{"compound": "Ge3Si7", "space_group": "#119", "method": "r2SCAN", "V/N [A^3/atom]": 20.9}
{"compound": "Ag2ScY3", "space_group": "#123", "method": "rSCAN", "V/N [A^3/atom]": 25.5}
{"compound": "Ba6MgSe8Zn", "space_group": "#155", "method": "HISS+SOC", "V/N [A^3/atom]": 32.8}
{"compound": "MgZn3Te3Se", "space_group": "Amm2", "method": "PBEsol", "V/N [A^3/atom]": 27.8}
{"compound": "AsC2Hf4Sn", "space_group": "#187", "method": "LDA", "V/N [A^3/atom]": 15.9}
{"compound": "AuBiOTe", "space_group": "#67", "system": "at 1.5 GPa", "method": "PBEsol", "V/N [A^3/atom]": 20.8}
{"compound": "Co3GaMg2", "space_group": "#166", "system": "+2% biaxial strain in the (0001) plane", "method": "r2SCAN", "V/N [A^3/atom]": 14.4}
{"compound": "CdHg4S5", "space_group": "#119", "method": "LDA", "V/N [A^3/atom]": 24.5}
{"compound": "Hf2Mo2V", "space_group": "#166", "method": "HSE06", "V/N [A^3/atom]": 17.3}
{"compound": "tetradymite-type Bi2Se2Te", "system": "at 3 GPa", "observed": "Bi2Se2Te (R-3m) at ambient pressure: volume = 29.43 Å³/atom (diffraction)", "method": "GFN1-xTB (tight binding)", "V/N [A^3/atom]": 25.9}
{"compound": "BaNa2P2", "space_group": "#139", "method": "r2SCAN", "V/N [A^3/atom]": 24.7}
{"compound": "MoRuTaV", "space_group": "#99", "system": "+0.5% biaxial strain in the (100) plane", "method": "r2SCAN", "V/N [A^3/atom]": 15.2}